Crystal, Symmetry, Method, Direction-averaged plasma frequency [eV], observed
ZrCl, R-3m, "r2SCAN, from the Fermi surface", 0.97, -
Ir3RuB, R3m, "r2SCAN, from the Fermi surface", 6.47, -
GaVRu2, I4/mmm, "r2SCAN, from the Fermi surface", 1.15, -
Tl5La3, Cmcm, "r2SCAN+rVV10, from the Fermi surface", 2.32, -
HfSb2, P4/nmm, "r2SCAN, from the Fermi surface", 4.25, -
Ru3Hf2LuSi3, Ama2, "r2SCAN+rVV10, from the Fermi surface", 3.49, -
ZnCuSr2Si2, P-6m2, "PBEsol, from the Fermi surface", 3.61, -
Pt5Pr4Sr, Cmcm, "r2SCAN+rVV10, from the Fermi surface", 4.06, -
CsRh3Bi5, P6/mmm, "r2SCAN, from the Fermi surface", 1.59, -
La2SbBr2, P-3m1, "r2SCAN+rVV10, from the Fermi surface", 2.78, -
Fe3Rh2Ga, P-3m1, "r2SCAN+rVV10, from the Fermi surface", 4.36, -
orthorhombic SnTi3, -, "r2SCAN, from the Fermi surface", 1.83, -
ZrLuSb, I4/mmm, "r2SCAN+rVV10, from the Fermi surface", 3.45, -
ZrBr, R-3m, "r2SCAN, from the Fermi surface", 0.53, -
B20 RhSi, P2_13, "r2SCAN, from the Fermi surface", 1.44, "plasma energy = 1.39 eV (give or take 0.08, from 10 to 295 K, by optical reflectivity, on a single crystal)"
Rh3Ru3Pr2B4, P6/mmm, "r2SCAN+rVV10, from the Fermi surface", 3.63, -
ScNi, Cmcm, "r2SCAN, from the Fermi surface", 4.74, -
Cs3PtGe4, P42/mcm, "r2SCAN+rVV10, from the Fermi surface", 2.28, -
InHf3C2, P6_3/mmc, "r2SCAN+rVV10, from the Fermi surface", 3.64, -
Pt3SbTe2, P-3m1, "r2SCAN+rVV10, from the Fermi surface", 5.44, -
Sr3GeN, Cmcm, "r2SCAN+rVV10, from the Fermi surface", 2.44, -
Ta2MoBC2, Cmcm, "PBEsol, from the Fermi surface", 4.91, -
Pr2Rh3Ir3B4, P6/mmm, "r2SCAN+rVV10, from the Fermi surface", 4.39, -
Ni2K3P2, C2/m, "r2SCAN+rVV10, from the Fermi surface", 1.95, -